Br1 Cd1 Cl2 Rb1 (No. 123) / LDA / volume 28 Å³ per atom
C1 Si5 (No. 155), +0.5% biaxial strain in the (0001) plane / Tersoff (force field) / energy relative to the unstrained cell 0.728 meV/atom / mean in-plane stress, positive in tension 1.464 GPa
Ba1 S3 Sr2 (No. 71) / r2SCAN / volume 29 Å³ per atom
Cd2SeTe (R3m), on the lattice of Hg2SeTe / B1WC / theoretical band gap 1.0 eV
Al5 Rh2 Ti1 (No. 10) / r²SCAN+rVV10 / density of states within about 0.2 eV of the Fermi level 0.462 states/eV per atom
Au4 Cu3 Hg1 (No. 139) / r2SCAN (remark: doubtful) / density of states within about 0.2 eV of the Fermi level 0.322 states/eV per atom
1T-SnSe2 (P-3m1) / r²SCAN+rVV10 / theoretical band gap 0.9 eV [lab value: band gap 1.31 eV (indirect absorption edge at 5-300 K)]
In3 Rh1 (No. 136), at 8 GPa / r2SCAN / volume 21 Å³ per atom
As2 Cu1 O6 (No. 2), -2.4% uniaxial strain along [010], other dimensions held / LMBJ / net magnetic moment 0.1 μB per atom
C<sub>4</sub>H<sub>8</sub>N<sub>2</sub>O<sub>3</sub> (No. 4) / SCAN / hole mass (harmonic mean over directions) 2.338 m_e
S8 Ta1 W3 (No. 187) / r²SCAN+D3(BJ) (remark: doubtful: it includes the strain energy of another functional's geometry) / formation energy -1.1 eV per atom
Rb3 Ta1 Te4 (No. 217), +2.4% biaxial strain in the (001) plane / HSE06 / theoretical band gap 2.1 eV
As1 C1 Cr4 Mg2 (No. 164) / r2SCAN / density of states within about 0.2 eV of the Fermi level 0.541 states/eV per atom / spin polarisation near the Fermi level -16.90 % / largest spin moment on one atom 3.729 μB
Bi2 O7 Si2 (No. 12), +0.5% biaxial strain in the (001) plane / PBEsol / theoretical band gap 2.2 eV
In2 O7 Si2 (No. 12) / MACE-MPA-0 (machine-learned potential) / volume 12 Å³ per atom [lab value: volume 11.89 Å³/atom (300 K, diffraction)]
Ag2 O4 Sc1 (No. 88), -1% biaxial strain in the (001) plane / PET-OMat-S (machine-learned potential) / energy relative to the unstrained cell 1.819 meV/atom / mean in-plane stress, positive in tension -2.483 GPa
C<sub>14</sub>H<sub>10</sub>N<sub>4</sub>O<sub>4</sub> (No. 2), at 0.5 GPa / DSH / theoretical smallest direct gap 6.625 eV
C1 Nb2 Se2 (No. 166) / PBEsol+DMFT / largest lasting moment of a d shell in the paramagnet 0.049 μB / largest instantaneous moment of a d shell 1.671 μB / mass enhancement of the quasiparticles 1.054
Bi1 Mo1 N3 (No. 40), -2% uniaxial strain along [100] / SevenNet-l3i5 (machine-learned potential) / energy relative to the unstrained cell 2.876 meV/atom / uniaxial stress, positive in tension -2.784 GPa
Cu2 Sb1 Sn1 (No. 187), on the lattice of Ni2SnSb / HSE06 / density of states within about 0.2 eV of the Fermi level 0.289 states/eV per atom
B1 Ga1 Ir2 (No. 63) / r2SCAN / volume 12 Å³ per atom
B1 Ga3 N2 P2 (No. 156), at 6 GPa / PBEsol / density of states within about 0.2 eV of the Fermi level 0.162 states/eV per atom
Pd1 Si1 Ti1 (No. 189) / LDA (VWN) (remark: doubtful: it includes the strain energy of another functional's geometry) / energy relative to the Pnma structure 38.35 meV/atom
Co4 Nb1 Ru1 (No. 216) / rSCAN / net magnetic moment 1.2 μB per atom
Cu2 Pd1 Sn4 (No. 12) / PBEsol / elastic Debye temperature 242.6 K
Cs8SeSTe2 (P2/m) / PET-OMat-S (machine-learned potential) / lowest optical phonon at the zone centre (negative if imaginary) 25.42 cm⁻¹
Co2Pt2Ni3 (C2/m) / r2SCAN (remark: without LO-TO splitting) / highest zone-center phonon frequency 254 cm⁻¹
Al3B3N3SbP2 (P31m), +1.5% biaxial strain in the (0001) plane, other dimensions held / DD-r²SCANH / onset of strong absorption (10 per μm) 3.338 eV / reflectance at 589 nm 23.93 % / refractive index at 589 nm 2.915 / extinction coefficient at 589 nm 0.044 / refractive index at 193 nm 2.490 / extinction coefficient at 193 nm 1.702
Co2 Cr1 Mn5 Mo4 (No. 12) / PBEsol / density of states within about 0.4 eV of the Fermi level 1.139 states/eV per atom / shear modulus (Hill average) 144.6 GPa / Young's modulus (Hill average) 374.1 GPa / Poisson's ratio (Hill average) 0.293 / longitudinal speed of sound in a polycrystal 7.179 km/s / transverse speed of sound in a polycrystal 3.882 km/s
Al2 Hg5 (No. 139), at 2.5 GPa / OFR2 / density of states within about 0.2 eV of the Fermi level 0.355 states/eV per atom
Pt4NiCu5 (P4/mmm), +2% biaxial strain in the (001) plane / r2SCAN / energy relative to the unstrained cell 2.651 meV/atom / mean in-plane stress, positive in tension 1.825 GPa
Al1 B1 Na2 Se4 (No. 82) / r²SCAN+D3(BJ) / mean electron effective mass 0.24 electron masses